DFT results

Crystal; Space group; Case; expt.; Theory; Result
TaNbC2(11-20) surface; P-6m2; 7.6 Å thick film; -; PBEsol; "nearest-neighbor distance averaged over all atoms 2.129 Å; vertical distance between the film's topmost and bottommost nuclei 5.938 Å; shortest interatomic distance 2.025 Å"
MnCl2; C2/m; Cl-site Se, 1 of 24 replaced; -; rVV10; substitutional energy 2.0 eV
FeCoB2(010) surface; Pmc21; 7.8 Å thick film; -; PET-OMat-S (machine-learned potential); surface formation energy 2.9 J/m²
AuTlSe2(100) surface; I-4m2; 5.5 Å thick film; -; r2SCAN+rVV10; DOS within ~0.2 eV of EF 0.711 states/eV per atom
Hf3As2; C2/m; -; -; r2SCAN; average volume per atom 19 Å^3/atom
Al3PAs2; P3m1; -; -; PBE; average volume per atom 23 Å^3/atom
ScInO3; R3c; -; -; PBEsol; static dielectric constant ε0 16
SnPtS2Se2; P3m1; Se-site Bi (site 1 of 4), 1 of 12 replaced; -; r2SCAN+D3(BJ); calculated energy of the lowest unoccupied state relative to the highest occupied state 0.000 eV
Cu2Bi2Al2S3Cl8; P63/m; -; a = 6.587, c = 22.655 Å (single crystal, single-crystal X-ray diffraction); PBE+D3(BJ); "unit-cell parameter a 6.545 Å; length of lattice vector c 22.95 Å"
TaNbMo2As8; P1; -; -; PET-OMAD-S (machine-learned potential); bulk modulus 136 GPa
WTiS2Se2; Cm; 2D sheet, 1-layer slab; -; PBE+D3(BJ); cleaving energy 0.6 J/m²
SnGeSi; Ima2; -; -; PBEsol; average volume per atom 25 Å^3/atom
PtPdSi2; P21/m; -; -; PBEsol; "unit-cell parameter a 5.542 Å; cell parameter along the b axis 3.562 Å; length of lattice vector c 5.967 Å; density 10.08 g/cm3; nearest-neighbor distance averaged over all atoms 2.425 Å; lattice parameter β (conventional cell) 90.13 deg"
zinc-blende CdTe; F-43m; -; hole mass = 0.72 m_e, shear modulus = 14.2 GPa, Young's modulus = 37 GPa (zincblende), C11 = 53.5 GPa (300 K), C12 = 36.1 GPa, C44 = 19.6 GPa (zinc blende); r2SCAN+D3(BJ); "mh* (harmonic average over directions) 0.208 m0; shear modulus (VRH average) 13.93 GPa; Hill-averaged Young's modulus 37.66 GPa; C11 53.22 GPa; C12 36.82 GPa; C44 19.88 GPa"
2H-MoTe2; P63/mmc; neutral Mo vacancy, supercell size: 24 atoms; -; rev-vdW-DF2; "mean radial shift ⟨Δr⟩ of the defect's first neighbours (negative if inward) -0.070 Å; maximum change in position of a host atom 0.085 Å"
Ru2Al3; -; (001)-cut slab, thickness of about 7 Å, with substitution of the outermost Al by Co; -; PW91; "DOS within ~0.2 eV of EF 1.594 states/eV per atom; near-EF spin polarization -32.16 %; largest on-site spin moment 1.994 μ_B"